Calculated properties

Within r2SCAN+SOC, AlCr5 (P4/mmm) (remark: doubtful) is found to have a magnetic moment of 0.5 μ_B/atom. Within r2SCAN+rVV10, Mg2MnHf3Ir6 (Immm) is found to have a magnetic moment of 0.4 μ_B/atom. InAgPdCo (Pmmm) (keeping the PtPdAgIn lattice) was studied in rMS-RPBEl, where its magnetic moment equals 0.4 μ_B/atom. Rh9WCr2 (P-3m1) was studied in WC, where its magnetic moment equals 0.3 μ_B/atom. Within PBEsol, AuNi2Pt3 (P4/mmm) (under an applied pressure of 2.5 GPa) is found to have a magnetic moment of 0.4 μ_B/atom. Within LDA, MoRuIrO6 (P3m1) (-1% biaxial strain in the (0001) plane) is found to have a magnetic moment of 0.2 μ_B/atom. Pt2TiSe4Te2 (P-3m1) (uniaxially strained by -1% along [11-20]) was studied in rVV10, where its magnetic moment equals 0.0 μ_B/atom. Within r2SCAN+SOC, MnAl (Pm-3m) (+1% biaxial strain in the (111) plane) is found to have a magnetic moment of 1.7 μ_B/atom. In the lab, unstrained Mn3ZnC (perovskite, Pm-3m) shows a saturation moment per atom of 0.948 μB (printed per Mn atom). Mn3ZnC (Pm-3m) (-1.2% biaxial strain in the (110) plane) was studied in MS-B86bl, where its magnetic moment equals 1.9 μ_B/atom. Within PBEsol+SOC, Y2ErAuZn2 (P-3m1) is found to have a magnetic moment of 0.4 μ_B/atom. Experimentally, unstrained AlFeCo2 (Fm-3m) has a saturation moment per atom of 1.175 μB (polycrystal, 10 K, M-H loop). Within LDA, L21 AlFeCo2 ((001) in-plane biaxial strain of -1%) is found to have a magnetic moment of 1.2 μ_B/atom. defect chalcopyrite manganese gallium selenide ((001) in-plane biaxial strain of -2.4%) was studied in mBJ, where its magnetic moment equals 0.7 μ_B/atom. Fe4TiSc (F-43m) was studied in AM05 (remark: doubtful), where its magnetic moment equals 1.0 μ_B/atom. Within PBEsol, cobalt digermanide (P-62m) is found to have a magnetic moment of 0.1 μ_B/atom. Within LDA, NiCN2 (Cmcm) is found to have a magnetic moment of 0.0 μ_B/atom. Within r2SCAN+rVV10, MnPtNi4 (Cmmm) is found to have a magnetic moment of 1.2 μ_B/atom. Cr2CaAs2 (P-3m1) was studied in rev-vdW-DF2 (remark: not the ground state), where its magnetic moment equals 1.5 μ_B/atom. Within PBEsol, CrBaF6 (R-3m) ((0001) in-plane biaxial strain of -0.5%) is found to have a magnetic moment of 0.2 μ_B/atom. Within PBEsol, MnZrSr2O6 (Fm-3m) (remark: not the ground state) is found to have a magnetic moment of 0.3 μ_B/atom. Within r2SCAN, Pt4IrCo (C2/m) is found to have a magnetic moment of 0.6 μ_B/atom. Within DD-RSH-CAM, AlCdCrF6 (P312) is found to have a magnetic moment of 0.3 μ_B/atom. CaVZnF6 (P312) (+3.6% biaxial strain in the (0001) plane, other dimensions held) was studied in LDA+U, where its magnetic moment equals 0.3 μ_B/atom. MnRh2Ga (Fm-3m) was studied in HSE12, where its magnetic moment equals 1.2 μ_B/atom. VMoSe3Te (P3m1) was studied in LDA, where its magnetic moment equals 0.1 μ_B/atom.